tetragonal distrontium silicate in I4/mmm was studied in mBJ, where its hole mass (harmonic mean over directions) equals 1.409 m_e.
Within DFT (r2SCAN), B8 baria (-1% equibiaxial strain in (10-10)) is found to have a volume of 20.3 Å³/atom.
Sr2AsCl in R-3m was studied in hybrid DFT (HSE06), where its theoretical smallest direct gap equals 2.047 eV.
orthorhombic Sr<sub>2</sub>MoH<sub>2</sub> in Fmmm was studied in HISS, where its density of states within about 0.4 eV of the Fermi level equals 0.407 states/eV per atom, its spin polarisation near the Fermi level equals 15.02 % and its largest spin moment on one atom equals 4.731 μB.
cubic Fr<sub>2</sub>BaSrF<sub>6</sub> in Fm-3m (+1% equibiaxial strain in (111)) was studied in hybrid DFT (HSE06), where its theoretical smallest direct gap equals 7.413 eV, its energy relative to the unstrained cell equals 0.715 meV/atom and its mean in-plane stress, positive in tension equals 0.483 GPa.
Within CAM-B3LYP, rhombohedral MgCaO<sub>2</sub> in R3m (under an applied pressure of 4 GPa) is found to have a theoretical smallest direct gap of 8.169 eV.
MgSiF6 in Fm-3m was studied in hybrid DFT (HSE06), where its theoretical smallest direct gap equals 9.906 eV.
tetragonal Sn<sub>8</sub>CSi in I-4 was studied in DFT (r2SCAN) (remark: without LO-TO splitting), where its highest zone-center phonon frequency equals 519 cm-1.
orthorhombic NiCu<sub>2</sub>Sn in Amm2 was studied in PET-OMat-S (machine-learned potential), where its volume equals 13.8 Å³/atom. In the lab, NiCu2Sn (Fm-3m) shows a volume of 13.26 Å³/atom (diffraction).
cubic HfPtNiZn in F-43m (+1% equibiaxial strain in (111)) was studied in HSE12+SOC, where its density of states within about 0.2 eV of the Fermi level equals 0.415 states/eV per atom, its mean Fermi velocity equals 6.655 10⁵ m/s, its energy relative to the unstrained cell equals 2.596 meV/atom and its mean in-plane stress, positive in tension equals 2.725 GPa.
tetragonal CaPtZn<sub>2</sub> in P4/mmm was studied in BLYP, where its lowest optical phonon at the zone centre (negative if imaginary) equals -49.44 cm⁻¹.
tetragonal cadmium diarsenide in I4<sub>1</sub>22 (uniaxial [110] strain of -1.6%) was studied in M06-HF, where its theoretical band gap equals 5.34 eV. When unstrained CdAs2 (I4122) is measured, the band gap is 1.0 eV (298 K).